{"compound": "monoclinic F6PtTi", "space_group": "C2/m", "method": "r2SCAN+rVV10 shifted to the HSE06 gap", "refractive index at long wavelengths": 1.80, "electronic permittivity": 3.23, "refractive index at 589 nm": 1.86, "birefringence at long wavelengths": 0.147, "birefringence at 589 nm": 0.163, "Abbe number": 16}
{"compound": "hexagonal CeCuSn", "space_group": "P63mc", "method": "r²SCAN", "sizes of spin moments (with spin-orbit coupling, Ce) [μB]": 1.00}
{"compound": "tetragonal ordered Hf0.5Ti0.5Ta0.5Nb0.5", "space_group": "P4mm", "method": "r²SCAN", "plasma frequency [eV]": 4.58, "rms Fermi velocity [×10⁵ m/s]": 3.73, "resistivity times mean free path [×10⁻¹⁶ Ω m²]": 9.13, "lowest plasma frequency [eV]": 3.81, "highest plasma frequency [eV]": 4.92, "resistivity times mean free path along best axis [×10⁻¹⁶ Ω m²]": 7.81}
{"compound": "tetragonal Ac2H5", "space_group": "I41/amd", "method": "r²SCAN", "states at the Fermi level per eV per atom of its element (Ac 6d)": 0.35, "states at the Fermi level per eV per atom of its element (Ac 5f)": 0.072, "states at the Fermi level per eV per atom of its element (H 1s)": 0.006}
{"compound": "monoclinic DyP2Se6Tl", "space_group": "P21", "method": "r2SCAN+rVV10", "band centre from the valence band top (filled shells, Se 4p) [eV]": -2.60}
{"compound": "orthorhombic Ca3PSb", "space_group": "Pnma", "system": "Sb-121 Mossbauer data", "method": "r2SCAN+rVV10", "isomer shift against InSb (Sb) [mm/s]": 1.33, "quadrupole coupling (Sb) [mm/s]": 2.08, "field gradient Vzz (Sb) [×10²¹ V/m²]": -4.73, "field gradient's asymmetry (Sb)": 0.27}
{"compound": "cubic MnO3Sr", "space_group": "Pm-3m", "method": "r2SCAN+U shifted to the HSE06 gap", "refractive index at long wavelengths": 2.63, "electronic permittivity": 6.93, "refractive index at 589 nm": 3.13, "onset of direct absorption at 1 per μm [eV]": 2.35, "calculated onset above band gap [eV]": 0.45, "onset of direct absorption at 10 per μm [eV]": 2.40, "observed": "electronic permittivity 7.6 (cubic perovskite, ceramic, 300 K, infrared reflectivity above the phonon frequencies)"}
{"compound": "monoclinic Au2Sn2Sr", "space_group": "P21/m", "method": "r²SCAN", "field gradient Vzz (Sr) [×10²¹ V/m²]": 1.96, "field gradient's asymmetry (Sr)": 0.18, "quadrupole coupling size (Sr) [MHz]": 14.5, "highest NQR line (Sr) [MHz]": 2.41}
{"compound": "orthorhombic BrPSi", "space_group": "Pmn21", "method": "r2SCAN+rVV10", "field gradient Vzz (Si) [×10²¹ V/m²]": 2.72, "field gradient's asymmetry (Si)": 0.16, "field gradient Vzz (P) [×10²¹ V/m²]": -6.53, "field gradient's asymmetry (P)": 0.02, "field gradient Vzz (Br) [×10²¹ V/m²]": 47.7, "field gradient's asymmetry (Br)": 0.07}
{"compound": "CaH3SBr3", "space_group": "Cm", "method": "r2SCAN+rVV10 shifted to the HSE06 gap", "refractive index at long wavelengths": 1.83, "electronic permittivity": 3.34, "refractive index at 589 nm": 1.87, "birefringence at long wavelengths": 0.026, "birefringence at 589 nm": 0.029, "Abbe number": 31}
{"compound": "orthorhombic Ru6SbSc5", "space_group": "Immm", "method": "r²SCAN", "colour CIELAB (L*)": 72, "colour CIELAB (a*)": -1, "colour CIELAB (b*)": 0.00, "colour CIELAB (C*)": 1}
{"compound": "tetragonal AlGa4Pd3Sr2", "space_group": "P-4m2", "method": "r²SCAN", "electrons per atom (filled shells, Al 3p)": 2.3, "band centre from the Fermi level (filled shells, Al 3p) [eV]": -3.30}
{"compound": "tetragonal ordered ZnSn0.5Si0.5As2", "space_group": "I-4", "method": "r2SCAN shifted to the HSE06 gap", "refractive index at 589 nm (across c)": 4.04, "refractive index at 589 nm (along c)": 4.10}
{"compound": "rhombohedral AgAuBaMg", "space_group": "R3m", "method": "r²SCAN", "states at Fermi level with spin-orbit coupling [per eV per atom]": 0.50}
{"compound": "PaSeSBr", "space_group": "P3m1", "method": "r2SCAN+rVV10", "formation energy [eV/atom]": -1.52}
{"compound": "monoclinic F9O6Y7", "space_group": "C2", "method": "r²SCAN", "mean Bader charge (Y) [e]": 2.30, "mean Bader charge (O) [e]": -1.43, "mean Bader charge (F) [e]": -0.84}